Computed values

Ti2V10CrMo3 (Pmmm) by HSE -> D(E) averaged from about 0.4 eV below to about 0.4 eV above EF 1.093 states/eV per atom, E_mix (ref. TiV5Mo2 and TiV5Cr2, both I4/mmm) 2.605 meV atom⁻¹
Y2SiMoO8 (C2), neutral F in an interstitial position, supercell of 24 atoms by r²SCAN -> net μ_spin per cell 1 μB, largest single-site spin moment (m_max) 0.283 μB
chalcopyrite CdSnP2 (I-42d), Re substituting for Cd, 1 in 10 by BEEF-vdW (remark: doubtful) -> energy of substitution 1.65 eV
LaSbO4 (lanthanum orthoantimonate) (C2/c), (001) surface, d_slab = 4.1 Å by HISS -> computed Eg^dir 4.574 eV
AgIn3Sb2Te2 (P-4m2) by N12 -> computed occupied-unoccupied gap 0.000 eV
BaCaSb (P4/nmm), (001) surface, 17.6 Å film by vdW-DF2 -> work function 2.78 eV
MnCo2 (Cmcm) by r²SCAN -> compression modulus 304 GPa
Ag6GeSO8 (I41/amd) by r²SCAN -> lattice constant a 6.983 Å, unit-cell parameter c 18.29 Å [expt.: a = 7.149, c = 18.063 Å (diffraction)]
FeCoPd4 (P4/mmm) by EAM (force field) -> arithmetic mean of the Voigt and Reuss shear moduli 58.40 GPa, modulus of elasticity (Hill average) 159.0 GPa, elastic stiffness constant C11 286.5 GPa, elastic stiffness constant C12 122.5 GPa, elastic stiffness constant C13 169.9 GPa, elastic stiffness constant C33 222.4 GPa
Sr2AuAl (R3m), (11-20) surface, 4.5 Å film by GGA-PBEsol -> surface energy 0.66 J m-2
Ga6AlP3As4 (Imm2), neutral Ga vacancy (site 6 of 6), 28-atom cell, from the pure elements by r²SCAN -> formation energy E_f 4.27 eV
MgH2OCl2 (Pnma) by HSE -> computed Eg 6.93 eV
Co2Ni (I41/amd), (001) surface, 10.3 Å film by r²SCAN -> net spin moment 1.43 μB per atom
Ti2ZrMoSe8 (C2/m) by r²SCAN+rVV10 -> formation energy per atom -1.14 eV per atom
Cs3TlGa2O6 (C2/m) by HSE -> average distance from Tl to its 6 nearest neighbors 2.311 Å, average distance from Ga to its 6 nearest neighbors 2.110 Å
Pd2GeO6, neutral vacancy on the O sublattice (next to 2 Ge and 1 Pd) in a sheet, supercell of 27 atoms by LAK -> computed widest band gap in the vicinity of the Fermi level 0.771 eV, computed occupied-unoccupied gap 0.771 eV
hexagonal magnesium boron nitride, Lu atom occupying a Mg lattice site (4-fold site), 1/24 substitution by GGA-PBEsol (remark: doubtful) -> net μ_spin per cell 0.556 μB, largest single-site spin moment (m_max) 0.006 μB
(11-20)-oriented Pb2CdTe3 surface (P-3m1), d_slab = 11.1 Å by GGA-PBEsol -> electron affinity (EA) 4.18 eV
ZrSn4S2Se8 (P3m1), neutral vacancy on the Se sublattice (site 5 of 8), 45-atom simulation cell, with respect to the elemental phases by r²SCAN+D3(BJ) -> formation energy E_f 1.53 eV
HfZrIrCo (F-43m) by HSE (remark: not the ground state) -> computed Eg 0.00 eV
MgHgZnTe3 (Imm2) by GGA-PBEsol -> compression modulus 42 GPa
Sr3HfGe2O9 (P-3m1), Si substituting for Ge, 1 in 6 by HSE -> computed widest band gap in the vicinity of the Fermi level 4.432 eV, computed occupied-unoccupied gap 4.432 eV
Cd2GeAs4 (Pnma), Sb atom occupying a Ge lattice site, 1/4 substitution by PBEsol+D3 (remark: doubtful: it includes the strain energy of another functional's geometry) -> energy of substitution 0.82 eV
Ba6SSe5 (C2/m), I substituting for Se (site 2 of 3), 1 in 15 by r²SCAN -> lattice constant a 8.111 Å, unit cell dimension b 14.05 Å, unit-cell parameter c 8.117 Å, mean distance between the dopant and its 6 nearest neighbours 3.496 Å, lattice volume change on a per-atom basis 0.596 %